We ran r2SCAN+D4+SOC on C12H8AuN5O3 (C2, No. 5) (biaxially strained by +0.75% in the (001) plane) (remark: doubtful) and found that its CBM effective mass is 3.65 m_e.

We ran HSE06+D3(BJ) on C3F3BrN2S3 (P21/m, No. 11) and found that its volume is 18.6 Å³ per atom.

We ran AM05 on Ge2Si (P-62m) and found that its electronic DOS in a window of about ±0.2 eV centered on the Fermi energy is 0.432 states/eV per atom.

We ran PET-OMAD-S+D3(BJ) (machine-learned potential) on ordered GaTe0.5Se0.25S0.25 (R3m, No. 160) (remark: without LO-TO splitting) and found that its highest-frequency Γ mode without LO–TO splitting is 303 cm⁻¹.

We ran rev-vdW-DF2 on ordered Hf0.25Zr0.75S0.75Se1.25 (Cm, No. 8) and found that its calculated electronic band gap is 0.31 eV.

We ran rSCAN on Hf3NbCN2 (Imm2) (+1% uniaxial strain along [001]) and found that its calculated electronic band gap is 0.00 eV.

When Ag4CuCl5 (silver copper chloride) (R3m, No. 160) (+2.4% (0001) biaxial strain, out-of-plane dimension fixed) is calculated with PBEsol (remark: doubtful: the gap is so narrow that the bands may be inverted), the CBM effective mass is 0.22 m_e.

We ran PBEsol on A15 V3Pd (+0.5% uniaxial deformation along [111]) and found that its volume is 13.4 Å³ per atom. Measurements on unstrained V3Pd (Pm-3n) find a volume of 14.07 Å³/atom (diffraction).

When GdH3 (P63/mmc) (-2% biaxial strain in the (0001) plane) is calculated with HSE06, the calculated electronic band gap is 0.00 eV. In experiments on GdH3 (P-3c1), the optical gap is 2.55 eV (at an unstated temperature, by optical transmission, on a film).

We ran PBEsol on In3NP2 (P3m1, No. 156) and found that its Hill shear modulus is 31.03 GPa, its isotropic Young's modulus in the Voigt–Reuss–Hill (VRH) scheme is 82.10 GPa, its c11 is 120.1 GPa, its c12 is 53.79 GPa, its c13 is 49.75 GPa and its c33 is 150.4 GPa.

We ran HSE06 on CuAgAl2Te4 (copper silver aluminum telluride) (P1, No. 1) (biaxially strained by +1% in the (001) plane) and found that its length of lattice vector a is 7.627 Å, its unit-cell edge length b is 7.627 Å, its c lattice constant is 8.673 Å, its crystal density is 5.142 g/cm^3, its avg. NN distance rNN is 2.608 Å and its shortest Al–neighbor distance in the first coordination shell is 2.523 Å.

We ran OFR2 on the Zn-Cu compound ZnCu7 (Fm-3m, No. 225) and found that its volume is 11.6 Å³ per atom.

We ran WC on V2Bi5O12 (vanadium bismuth oxide) (C2/m, No. 12) (FM) (remark: doubtful: it includes the strain energy of another functional's geometry) and found that its ΔHf is -1.78 eV/atom.

We ran LDA on the Ti-W-Al compound Ti2WAl (P4/mmm, No. 123) and found that its c13 is 114.1 GPa, its c33 is 233.9 GPa, its c44 is 86.22 GPa, its Poisson's ratio (Hill) is 0.290, its longitudinal sound speed in the polycrystalline material is 5.725 km s⁻¹ and its polycrystalline transverse sound velocity is 3.114 km s⁻¹.

We ran r2SCAN on the U-Zr compound U2Zr (P6/mmm, No. 191) and found that its ΔHf is 0.12 eV/atom.

We ran SevenNet-0 (machine-learned potential) on ordered Cs2Sr0.5Ca0.5MgBi2 (Ama2, No. 40) (remark: doubtful: it relaxed to a cell whose proportions differ from the given one's by over 8%) and found that its Hill shear modulus is 7.81 GPa, its isotropic Young's modulus in the Voigt–Reuss–Hill (VRH) scheme is 20.36 GPa, its highest Gamma-point phonon wavenumber of the calculated cell is 184.1 cm⁻¹, its energy relative to the I-42m ordering is -4.614 meV atom⁻¹, its Poisson's ratio (Hill) is 0.304 and its longitudinal sound speed in the polycrystalline material is 2.405 km s⁻¹.

When Pd2C (palladium carbide) (I4/mcm, No. 140) is calculated with HSE06 (remark: doubtful), the volume is 12.2 Å³ per atom.

When the Pd-Cu-Ag-In compound PdCu4Ag2In2 (C2/m, No. 12) is calculated with r2SCAN, the mean distance between the palladium site and the 12 closest atoms is 2.792 Å.

We ran vdW-DF2 on HfPdAg (I4mm) (-0.5% uniaxial strain along [110]) and found that its volume is 19.3 Å³ per atom.

We ran LDA on the Fe-Pt-Al compound Fe2PtAl3 (P4/mmm, No. 123) (remark: doubtful: it includes the strain energy of another functional's geometry) and found that its ΔHf is -0.67 eV/atom.

We ran HSE06 on SrAg2Te2 (strontium silver telluride) (P-3m1, No. 164) (remark: doubtful: the cell is unstable against strain in DFT) and found that its c44 is 3.26 GPa and its Poisson's ratio (Hill) is 0.392.

We ran HSE06 on BeGa2Te4 (beryllium gallium telluride) (I-4, No. 82) (biaxially strained by -1% in the (001) plane) and found that its ε⊥ (normal to the (001) plane) is 0.776 %.

When Mg4ZnHgAs4 (P3m1) (-4.5% uniaxial strain along [0001], other dimensions held) is calculated with PBEsol, the median energy of optical excitations is 3.009 eV, the E(ε) − E(0) is 14.66 meV atom⁻¹ and the uniaxial stress (tension positive) is -5.079 GPa.

We ran r2SCAN on the Ti-Nb-Mn compound TiNb2Mn3 (P4/mmm, No. 123) and found that its length of lattice vector a is 3.030 Å, its c lattice constant is 9.059 Å, its crystal density is 7.955 g/cm^3, its avg. NN distance rNN is 2.614 Å, its shortest Ti–neighbor distance in the first coordination shell is 2.616 Å and its distance from Ti to its farthest first-shell neighbor is 2.616 Å.

We ran r2SCAN on scheelite-type BaWO4 (+2% (100) biaxial strain, out-of-plane dimension fixed) and found that its E(ε) − E(0) is 4.631 meV atom⁻¹ and its mean biaxial stress (tension positive) is 2.489 GPa.

When the Sc-Mn-Rh compound Sc2MnRh3 (P-3m1, No. 164) is calculated with rVV10+SOC, the net spin moment is 0.74 Bohr magnetons per atom.

When CuGe2O5 (P-1, No. 2) is calculated with PBEsol, the volume is 10.3 Å³ per atom.

When CoGaGe (cobalt gallium germanide) (P4/nmm, No. 129) (biaxially strained by +1.2% in the (001) plane) is calculated with rMS-RPBEl, the calculated electronic band gap is 0.00 eV.

When NbCo2Sb (niobium cobalt antimonide) (Fm-3m, No. 225) is calculated with SCAN, the volume is 14.7 Å³ per atom.

We ran r2SCAN on La3Y2LuO9 (lanthanum yttrium lutetium oxide) (P3m1, No. 156) (remark: doubtful: the result may have an error that comes from the set-up or the analysis) and found that its distance from Y to its farthest first-shell neighbor is 2.562 Å.

We ran HSE06 on the Pt-Ag compound PtAg3 (I4/mmm, No. 139) and found that its volume is 16.9 Å³ per atom.

When ordered Al0.5Ga0.5S (Cm, No. 8) is calculated with HSE06+D3, the calculated electronic band gap is 2.46 eV.